- ReO3-type WO3: WC lowest optical phonon at the zone centre (negative if imaginary) -244.6 cm⁻¹
- α-CsCl (space group Pm-3m), ε_biax = +0.75% in the (111) plane: r2SCAN energy relative to the unstrained cell 0.213 meV/atom, mean in-plane stress, positive in tension 0.247 GPa
- ordered Sc0.75In0.25N (space group C2/m), C2/m-ordered, unlike-pair fraction 42%: PBE energy of formation -1.33 eV per atom
- RuSi2 (space group P6/mmm): PBE computed band gap 0.00 eV
- Na2MgZnAs2 (space group P-4m2), -1% biaxial strain in the (001) plane: PBEsol energy relative to the unstrained cell 1.588 meV/atom, mean in-plane stress, positive in tension -0.971 GPa
- tetragonal CsO2 (space group I4/mmm): PBEsol density of states within about 0.2 eV of the Fermi level 2.098 states/eV per atom, mean Fermi velocity 0.979 10⁵ m/s
- TaAs (space group I41md), +0.5% biaxial strain in the (001) plane: PBEsol volume 17.2 Å³ per atom
- ZnIn2SiO6 (space group P4/mmm): SevenNet-0 (machine-learned potential) (remark: without LO-TO splitting) top optical phonon 868 cm⁻¹
- orthorhombic PVO4 (space group Cmcm), ε_biax = -2.25% in the (001) plane, all other strains zero: r2SCAN (remark: doubtful) energy relative to the unstrained cell 13.14 meV/atom
- TaAl (space group Pm-3m): WC energy of formation 0.10 eV per atom [expt.: TaAl (phase not stated): formation enthalpy -19.2 kcal/mol, or -0.416 eV/atom (298 K)]
- smithsonite (ZnCO3), ε_biax = -1% in the (10-10) plane: PBE (remark: doubtful) strain normal to the (10-10) plane 0.742 %
- Sr3HfSnO7 (space group I4mm), +0.75% biaxial strain in the (001) plane: PBEsol strain normal to the (001) plane -0.435 %
- Li5GeP3 (space group C2/c): HSEsol computed band gap 0.00 eV
- wurtzite AlSb (space group P6_3mc), ε_biax = -1% in the (11-20) plane: PBEsol (remark: without LO-TO splitting) top optical phonon 325 cm⁻¹ [expt.: unstrained AlSb (F-43m): highest zone-centre phonon 319 cm⁻¹ (infrared reststrahlen reflectivity)]
- ordered W0.75Mo0.25O3 (space group P4/mmm), external pressure of 9 GPa: PET-OMat-S (machine-learned potential) volume 13.7 Å³ per atom
- cuprite Cu2O, uniaxial [111] strain of +2%: PBEsol energy relative to the unstrained cell 0.213 meV/atom, uniaxial stress, positive in tension 0.232 GPa